When Co3Ni4Ag in P2/m is calculated with WC, the electronic density of states near the Fermi level (within about 0.2 eV) is 1.316 states/eV per atom, the spin polarization ratio near the Fermi energy is -75.09 % and the largest atomic spin magnetic moment is 1.790 μB.
We ran PET-OMat-S (machine-learned potential) on ordered Co3As0.5P0.5 in C2 (ε_biax = -1.5% in the (010) plane, all other strains zero) and found that its energy relative to the unstrained structure is 6.812 meV atom⁻¹ and its average in-plane stress (tensile positive) is -6.722 GPa.
When GaN ((0001)-plane biaxial strain: +1%) is calculated with PBEsol, the lowest zone-center optical phonon frequency (negative if imaginary) is 139.5 1/cm, the orientationally averaged electronic relative permittivity εr,∞ is 5.921 and the mean long-wavelength refractive index is 2.433. Experiment gives unstrained GaN (P63mc) an electronic permittivity of 5.3 and a refractive index of 2.32 (at 1550 nm).
When BaFe2TiO6 in R3 (+2% uniaxial strain along [0001]) is calculated with HSEsol, the calculated Eg^dir is 2.942 eV and the largest atomic spin magnetic moment is 4.113 μB.
We ran PBEsol on a 2D form of LuNbSe4 (uniaxial strain εyy = -0.75%, y in-plane and ⊥ shortest lattice vector) and found that its E_vac − EF is 5.64 eV.
When ScGaAl2P4 in P4/mmm (+3% biaxial strain in the (001) plane) is calculated with r²SCAN (remark: doubtful), the energy relative to the unstrained structure is 17.55 meV atom⁻¹.
When CaBeO4 in P21/c is calculated with r²SCAN+D4, the cell volume per atom is 9.3 Å^3/atom.
When PbBrI in R3m ((0001)-plane biaxial strain: -1.2%) is calculated with HSE06@PBE, the calculated bandgap energy is 3.10 eV.
We ran LDA on ZrNCl in R-3m (at 4.5 GPa) and found that its orientationally averaged electronic relative permittivity εr,∞ is 6.175, its mean long-wavelength refractive index is 2.485 and its ne − no is -0.386. As measured, ZrNCl (R-3m) at ambient pressure has an electronic permittivity of 5 (in the basal plane, optical reflectivity).
We ran r²SCAN+D3(BJ)-ATM on Al4B4N4As3P in P-6m2 (remark: without LO-TO splitting) and found that its highest-frequency Γ mode without LO–TO splitting is 1021 1/cm.
When ScGa3O6 in Cm ((001)-plane biaxial strain: +1%) is calculated with r²SCAN, the cell volume per atom is 10.8 Å^3/atom.
We ran r²SCAN+rVV10 on MoRu2Al in Fm-3m (9 GPa) and found that its cell volume per atom is 13.6 Å^3/atom.
We ran LDA on LiGa in Fd-3m (on the lattice of LiAl) and found that its electronic density of states near the Fermi level (within about 0.2 eV) is 0.185 states/eV per atom and its mean magnitude of the group velocity on the Fermi surface is 5.913 10⁵ m/s.
When SnHfO4 in P21/c is calculated with MACE-MPA-0 (machine-learned potential), the cell volume per atom is 12.7 Å^3/atom.
We ran PBE on Sc5In3N8 in Pmm2 (+2.4% uniaxial strain along [010], other dimensions held) and found that its energy relative to the unstrained structure is 5.638 meV atom⁻¹ and its uniaxial stress (tension positive) is 6.195 GPa.
We ran LDA (VWN) on In2AlN3 in Immm and found that its calculated Eg^dir is 0.967 eV.
When Ti2S2Te in I41md (on the lattice of Ga2S2Te) is calculated with WC, the electronic density of states near the Fermi level (within about 0.2 eV) is 1.179 states/eV per atom, the spin polarization ratio near the Fermi energy is 20.62 % and the largest atomic spin magnetic moment is 0.436 μB.
We ran PET-MAD-S 1.6 (machine-learned potential) on Pb5CdTe6 in C2/m (+1.5% uniaxial strain along [010]) and found that its cell volume per atom is 34.1 Å^3/atom.
We ran r²SCAN on a 2D form of HfSn3Se6S2 and found that its E_vac − E_VBM is 6.49 eV.
When SrZnSi2O6 in C2/c is calculated with PBEsol, the mean distance d_avg of the 8 nearest atoms from the Sr site is 2.598 Å.
We ran WC on HfSnS4 in Cmmm ((001)-plane biaxial strain: +0.75%) and found that its electronic density of states near the Fermi level (within about 0.2 eV) is 0.085 states/eV per atom.
We ran PET-OMAD-S (machine-learned potential) on a 2D form of ordered GaSe0.5S0.5 (+4.5% in-plane biaxial strain) and found that its lowest zone-center optical phonon frequency (negative if imaginary) is 60.19 1/cm.
When SnHg3Hf4O12 in Im-3 is calculated with PBEsol, the cell volume per atom is 12.9 Å^3/atom.
We ran PBE+D3(BJ) on ordered W0.5Mo0.5Se2 in P21/m and found that its mean distance d_avg of the 3 nearest atoms from the Se site is 2.566 Å.